{"compound": "CrPS3", "space_group": "C2/m, #12", "method": "DFT-LDA", "magnetic moment [μB per atom]": 0.58}
{"compound": "SnZrReSe6", "space_group": "P3m1, #156", "method": "DFT (PBEsol)", "magnetic moment [μB per atom]": 0.10}
{"compound": "MnFe5Se6", "space_group": "P-3m1, #164", "system": "(0001) plane strained biaxially by +2.4%", "method": "HSEsol", "magnetic moment [μB per atom]": 0.75}
{"compound": "Ni2InCrO5", "space_group": "Cmcm", "method": "PBE+U", "magnetic moment [μB per atom]": 0.00}
{"compound": "BaFeVF7", "space_group": "C2", "method": "DFT (r2SCAN)", "magnetic moment [μB per atom]": 0.00}
{"compound": "KRbCo2F6", "space_group": "Fm-3m, #225", "method": "rSCAN", "magnetic moment [μB per atom]": 0.00}
{"compound": "La2MnNiO6", "space_group": "Fm-3m, #225", "method": "DFT (PBEsol)", "magnetic moment [μB per atom]": 0.50, "measured": "La2MnNiO6 (P21/c): net moment = 0.495 μB/atom (roughly, at 5 K, from the saturation magnetisation, on a polycrystal)"}
{"compound": "Li3CrFe4O8", "space_group": "C2/m, #12", "method": "PBE+U", "magnetic moment [μB per atom]": 0.06}
{"compound": "Mg2CeLa", "space_group": "Fm-3m, #225", "system": "(001) plane strained biaxially by -0.5%", "method": "DFT (PBEsol)", "magnetic moment [μB per atom]": 0.22}
{"compound": "TiCo2Mn", "space_group": "Fm-3m", "method": "DFT (PBEsol)", "magnetic moment [μB per atom]": 1.22}
{"compound": "2H-BaCoO3", "method": "PBE+U", "magnetic moment [μB per atom]": 0.20}
{"compound": "Rb2MnV2O8", "space_group": "P4bm, #100", "method": "PBE+U", "magnetic moment [μB per atom]": 0.23}